Benchmark for C2H6N4S (C2/c)

Volume
- calculated, r2SCAN+rVV10: 9.25 Å³/atom
- expt.: 9.82 Å³/atom (295 K, diffraction)